Simulation summary

Calculations on L1₂-ordered Pt3Ag (+0.8% biaxial strain in the (001) plane) with DFT (LDA) yield a volume of 15.0 Å³ per atom. Experimentally, unstrained Pt3Ag (Pm-3m) has a volume of 14.83 Å³/atom (diffraction).
Calculations on Ti2PtSi2 (C2/m) with DFT (PBEsol) yield a density of states within about 0.4 eV of the Fermi level of 0.671 states/eV per atom and a highest zone-centre vibration of the computed cell of 528.7 cm⁻¹.
Calculations on LaAgN (P4/nmm) with PET-MAD-S 1.6 (machine-learned potential) yield a lowest optical phonon at the zone centre (negative if imaginary) of 70.25 cm⁻¹.
With MACE-MPA-0 (machine-learned potential), we obtain for BaZrO3 (I4/mcm) (+1.5% shear strain between [110] and [001]) an energy relative to the unstrained cell of 0.769 meV/atom and a shear stress of 1.100 GPa.
With DFT (PBEsol), we obtain for Cs4H4SeS3 (Cm) a mean electronic relative permittivity of 3.036 and a long-wavelength refractive index (mean over directions) of 1.742.
With DFT (r2SCAN), we obtain for SrAgZnGa (R3m) (on the lattice of SrPdZnGa) a density of states within about 0.2 eV of the Fermi level of 0.444 states/eV per atom, a mean Fermi velocity of 6.231 10⁵ m/s, a Drude plasma energy (mean over directions) of 5.145 eV, a Drude plasma energy (in the basal plane) of 5.952 eV, a resistivity times mean free path, ρλ (mean over directions) of 14.88 10⁻¹⁶ Ω m² and a resistivity times mean free path, ρλ (in the basal plane) of 11.40 10⁻¹⁶ Ω m².
With SevenNet-l3i5+D3(BJ) (machine-learned potential), we obtain for AgBiOSe (P4/nmm) (-3% biaxial strain in the (110) plane) (remark: without LO-TO splitting) a top optical phonon of 474 cm⁻¹.
With PBEsol+DMFT, we obtain for Zr2WTiSi4 (Pm) a largest lasting moment of a d shell in the paramagnet of 0.104 μB, a largest instantaneous moment of a d shell of 1.631 μB and a mass enhancement of the quasiparticles of 1.046.
With SOGGA, we obtain for KLaS2 (R-3m) (+3% uniaxial strain along [1-100]) (remark: without LO-TO splitting) a top optical phonon of 234 cm⁻¹.
With DFT (PBEsol), we obtain for Sc2Ti2O7 (C2/m) a bulk modulus of 142 GPa.
Calculations on Y4Au3Li (P4/mmm) (+2.4% biaxial strain in the (001) plane, other dimensions held) with hybrid DFT (HSE06) yield a calculated band gap of 0.00 eV.
Calculations on AgCuHgGeSe4 (I-4) (-1% biaxial strain in the (100) plane) with N12 yield an energy relative to the unstrained cell of 0.948 meV/atom and a mean in-plane stress, positive in tension of -0.554 GPa.